DFT results

r²SCAN run on orthorhombic Sb4SeTe5 (Imm2) finished: volume per atom = 31.0 Å³ per atom
mBEEF run on Rb2VBr5 (I4mm), -1.6% uniaxial strain along [001] finished: calculated band gap = 0.00 eV
GGA-PBEsol run on tetragonal Al4Pd5Mg (P4/mmm), -3% biaxial strain in the (100) plane (remark: doubtful) finished: strain energy = 10.94 meV atom⁻¹
r²SCAN run on cubic InCu4Ca (F-43m), +2% biaxial strain in the (110) plane finished: volumetric mass density = 7.115 g cm⁻³, average nearest-neighbor distance ⟨dNN⟩ = 2.670 Å, minimum distance from In to its nearest neighbors = 2.946 Å, longest center-to-vertex distance in the In coordination polyhedron = 3.158 Å, strain along the (110) plane normal = -1.528 %
r²SCAN run on monoclinic AuAsSe (P21/m) finished: cell parameter a = 4.018 Å, b lattice parameter = 3.743 Å, c-axis lattice parameter = 8.335 Å, volumetric mass density = 9.316 g cm⁻³, average nearest-neighbor distance ⟨dNN⟩ = 2.537 Å, cell angle beta (conventional cell) = 93.91 degrees
GGA-PBEsol run on cubic OsLaRa2O6 (Fm-3m), +1% biaxial strain in the (001) plane finished: optical reflectance for 589 nm light = 20.05 %, refractive index at 589 nm = 2.621, k at 589 nm = 0.045, refractive index at 193 nm = 2.716, k at 193 nm = 1.602
r²SCAN run on LaIrH6 (R-3m), on the lattice of LaCrH6 finished: single-crystal elastic constant C44 = 33.04 GPa, ν_VRH = 0.247, longitudinal sound velocity vl (polycrystalline) = 4.149 km/s, transverse elastic wave velocity in the polycrystal = 2.405 km/s, θD from elastic constants = 373.9 K
MACE-MPA-0 (machine-learned potential) run on tongbaite (Cr3C2), at 4.5 GPa finished: volume per atom = 8.4 Å³ per atom [experimental value: Cr3C2 (Pnma) at ambient pressure: volume = 9.02 Å³/atom (diffraction)]